{"formula": "Nb3ZrN4", "sg": "C2/m, #12", "xc": "DFT (PBEsol)", "electronic DOS in a window of about ±0.2 eV centered on the Fermi energy [states/eV per atom]": 0.318}
{"formula": "MnP-type platinum monogermanide", "case": "strained +1.2% in shear between [001] and [100]", "xc": "DFT (PBE)", "electronic DOS in a window of about ±0.2 eV centered on the Fermi energy [states/eV per atom]": 0.254, "energy difference ΔE with respect to the unstrained lattice [meV atom⁻¹]": 0.580, "stress in shear [GPa]": 0.913}
{"formula": "VCo2Si", "sg": "Fm-3m", "xc": "DFT (LDA)", "electronic DOS in a window of about ±0.2 eV centered on the Fermi energy [states/eV per atom]": 1.269, "average Fermi velocity [10⁵ m/s]": 1.718, "spin polarisation in the vicinity of the Fermi level [%]": -12.53, "largest local spin magnetic moment μ_spin [μB]": 0.802}
{"formula": "Zr2Ti2CrN5", "sg": "Immm, #71", "case": "+4.5% [100] uniaxial strain", "xc": "WC", "electronic DOS in a window of about ±0.2 eV centered on the Fermi energy [states/eV per atom]": 0.412, "spin polarisation in the vicinity of the Fermi level [%]": 5.68, "largest local spin magnetic moment μ_spin [μB]": 2.399}
{"formula": "Co3LaB", "sg": "Pm-3m", "xc": "DFT (r2SCAN)", "electronic DOS in a window of about ±0.2 eV centered on the Fermi energy [states/eV per atom]": 0.484, "spin polarisation in the vicinity of the Fermi level [%]": -74.93, "largest local spin magnetic moment μ_spin [μB]": 0.411}
{"formula": "B20 MnSi", "sg": "P213", "case": "+1.6% uniaxial strain along [111]", "xc": "DFT (LDA)", "electronic DOS in a window of about ±0.2 eV centered on the Fermi energy [states/eV per atom]": 0.928, "spin polarisation in the vicinity of the Fermi level [%]": -9.84, "largest local spin magnetic moment μ_spin [μB]": 0.685, "energy difference ΔE with respect to the unstrained lattice [meV atom⁻¹]": 3.129, "uniaxial stress (tension positive) [GPa]": 6.013, "experiment": "unstrained MnSi (B20, P213): ordered moment = 0.4 μB (for Mn, approximate, low-temperature helical phase)"}
{"formula": "PtCu2Al3", "sg": "P4/mmm, #123", "case": "fixed NiCu2Al3 cell", "xc": "DFT (LDA)", "electronic DOS in a window of about ±0.2 eV centered on the Fermi energy [states/eV per atom]": 0.252}
{"formula": "ordered Si1.5Ge0.5C", "sg": "Imm2, #44", "case": "under biaxial strain of -3% in the (001) plane, other dimensions fixed", "xc": "MS2", "electronic DOS in a window of about ±0.2 eV centered on the Fermi energy [states/eV per atom]": 0.115}
{"formula": "TlAs", "sg": "Pm-3m, #221", "xc": "DFT (LDA)", "electronic DOS in a window of about ±0.2 eV centered on the Fermi energy [states/eV per atom]": 0.599}
{"formula": "Ni3AgCu2Ge2", "sg": "Pmm2, #25", "case": "fixed Ni3AgCu2Sn2 cell", "xc": "DFT (PBE)", "electronic DOS in a window of about ±0.2 eV centered on the Fermi energy [states/eV per atom]": 0.796}
{"formula": "VSnS2Se2", "case": "sheet", "xc": "AM05", "electronic DOS in a window of about ±0.2 eV centered on the Fermi energy [states/eV per atom]": 0.501, "spin polarisation in the vicinity of the Fermi level [%]": 54.44, "largest local spin magnetic moment μ_spin [μB]": 0.925}
{"formula": "Co2PtNiSi4", "sg": "Pm, #6", "case": "ε_biax = +2% in the (010) plane", "xc": "DFT (r2SCAN)", "electronic DOS in a window of about ±0.2 eV centered on the Fermi energy [states/eV per atom]": 0.310}
{"formula": "TaMo2N3", "sg": "P-3m1, #164", "case": "under 3 GPa pressure", "xc": "DFT (r2SCAN)", "electronic DOS in a window of about ±0.2 eV centered on the Fermi energy [states/eV per atom]": 0.544}
{"formula": "MgSc4CdAl2", "sg": "R-3m", "case": "-3% biaxial strain in the (10-10) plane", "xc": "DFT (LDA)", "electronic DOS in a window of about ±0.2 eV centered on the Fermi energy [states/eV per atom]": 0.735, "energy difference ΔE with respect to the unstrained lattice [meV atom⁻¹]": 20.18, "average in-plane normal stress (+ tensile, − compressive) [GPa]": -5.432}
{"formula": "Ti5CN4", "sg": "Immm, #71", "xc": "DFT (r2SCAN)", "electronic DOS in a window of about ±0.2 eV centered on the Fermi energy [states/eV per atom]": 0.375}
{"formula": "β-molybdenum digermanide", "case": "ε_biax = +0.5% in the (001) plane", "xc": "DFT (PBE)", "electronic DOS in a window of about ±0.2 eV centered on the Fermi energy [states/eV per atom]": 0.246, "average Fermi velocity [10⁵ m/s]": 3.814, "energy difference ΔE with respect to the unstrained lattice [meV atom⁻¹]": 0.782, "average in-plane normal stress (+ tensile, − compressive) [GPa]": 1.805}
{"formula": "ordered Ta0.4Nb0.6N", "sg": "C2/m, #12", "case": "under 4 GPa pressure", "xc": "DFT (r2SCAN)", "electronic DOS in a window of about ±0.2 eV centered on the Fermi energy [states/eV per atom]": 0.376}
{"formula": "ZrTaCN", "sg": "P4/mmm, #123", "xc": "WC", "electronic DOS in a window of about ±0.2 eV centered on the Fermi energy [states/eV per atom]": 0.322, "average Fermi velocity [10⁵ m/s]": 8.859}
{"formula": "δ-hafnium nitride", "xc": "PBE+SOC", "electronic DOS in a window of about ±0.2 eV centered on the Fermi energy [states/eV per atom]": 0.300, "average Fermi velocity [10⁵ m/s]": 10.77}
{"formula": "W (tungsten)", "sg": "Im-3m, #229", "xc": "LAK", "electronic DOS in a window of about ±0.2 eV centered on the Fermi energy [states/eV per atom]": 0.349, "average Fermi velocity [10⁵ m/s]": 8.522, "G_VRH [GPa]": 150.9, "Young's modulus (Voigt–Reuss–Hill average) [GPa]": 388.7, "second-order elastic constant C11 [GPa]": 533.9, "second-order elastic constant C12 [GPa]": 192.0, "experiment": "shear modulus = 162.4 GPa (polycrystal, ultrasonic interferometry with X-ray diffraction), Young's modulus = 400 GPa (bulk), C11 = 501 GPa (cubic, single crystal, 293 K), C12 = 205 GPa (bcc)"}
{"formula": "L12 Ni3Ge", "xc": "SCAN", "remark": "doubtful", "electronic DOS in a window of about ±0.2 eV centered on the Fermi energy [states/eV per atom]": 0.493}
{"formula": "CoNi2Si6", "sg": "I4/mmm, #139", "xc": "r2SCAN+rVV10", "electronic DOS in a window of about ±0.2 eV centered on the Fermi energy [states/eV per atom]": 0.129}
{"formula": "SnZnTe2", "sg": "R-3m, #166", "xc": "DFT (PBE)", "electronic DOS in a window of about ±0.2 eV centered on the Fermi energy [states/eV per atom]": 0.315, "average Fermi velocity [10⁵ m/s]": 6.994}
{"formula": "WReTe4", "sg": "P-6m2, #187", "case": "under 0.5 GPa pressure", "xc": "DFT (LDA)", "electronic DOS in a window of about ±0.2 eV centered on the Fermi energy [states/eV per atom]": 0.624, "largest local spin magnetic moment μ_spin [μB]": 0.000}
{"formula": "NbP (niobium phosphide)", "sg": "P-6m2, #187", "case": "ε_biax = +1% in the (0001) plane", "xc": "DFT (PBEsol)", "electronic DOS in a window of about ±0.2 eV centered on the Fermi energy [states/eV per atom]": 0.282, "average Fermi velocity [10⁵ m/s]": 3.187, "energy difference ΔE with respect to the unstrained lattice [meV atom⁻¹]": 2.750, "average in-plane normal stress (+ tensile, − compressive) [GPa]": 2.756}
{"formula": "ordered Sn0.1Si0.9", "sg": "R3m, #160", "case": "fixed GeSi9 cell", "xc": "DFT (PBE)", "electronic DOS in a window of about ±0.2 eV centered on the Fermi energy [states/eV per atom]": 0.080}
{"formula": "α-tungsten carbide", "xc": "DFT (r2SCAN)", "electronic DOS in a window of about ±0.2 eV centered on the Fermi energy [states/eV per atom]": 0.131, "G_VRH [GPa]": 297.4, "Young's modulus (Voigt–Reuss–Hill average) [GPa]": 714.6, "second-order elastic constant C11 [GPa]": 734.5, "second-order elastic constant C12 [GPa]": 236.1, "second-order elastic constant C13 [GPa]": 167.7, "experiment": "shear modulus = 270 GPa (ceramic, typical value), Young's modulus = 710 GPa, C11 = 720 GPa (single crystal), C12 = 254 GPa (single crystal), C13 = 267 GPa (single crystal)"}
{"formula": "NaMgNdHg", "sg": "F-43m", "xc": "MS2", "remark": "not the ground state", "electronic DOS in a window of about ±0.2 eV centered on the Fermi energy [states/eV per atom]": 2.023, "average Fermi velocity [10⁵ m/s]": 1.501, "spin polarisation in the vicinity of the Fermi level [%]": 51.60, "largest local spin magnetic moment μ_spin [μB]": 3.218}
{"formula": "rock-salt silicon carbide", "xc": "DFT (PBEsol)", "electronic DOS in a window of about ±0.2 eV centered on the Fermi energy [states/eV per atom]": 0.151, "average Fermi velocity [10⁵ m/s]": 4.865, "relative energy vs. the Pmma polymorph [meV atom⁻¹]": 210.6}
{"formula": "Ag3Zn3Sn2", "sg": "Pmm2, #25", "xc": "PBE+SOC", "remark": "doubtful", "electronic DOS in a window of about ±0.2 eV centered on the Fermi energy [states/eV per atom]": 0.317}
{"formula": "NiSi (nickel monosilicide)", "sg": "Pmmn, #59", "case": "+1.5% [010] uniaxial strain", "xc": "DFT (PBEsol)", "electronic DOS in a window of about ±0.2 eV centered on the Fermi energy [states/eV per atom]": 0.274, "average Fermi velocity [10⁵ m/s]": 5.801}
{"formula": "CoRu", "sg": "P4/nmm, #129", "xc": "DFT (PBEsol)", "electronic DOS in a window of about ±0.2 eV centered on the Fermi energy [states/eV per atom]": 1.323, "average Fermi velocity [10⁵ m/s]": 3.732, "spin polarisation in the vicinity of the Fermi level [%]": -12.87, "largest local spin magnetic moment μ_spin [μB]": 1.242, "orientationally averaged unscreened plasma frequency [eV]": 7.429, "free-carrier plasma energy in the ab plane [eV]": 7.818}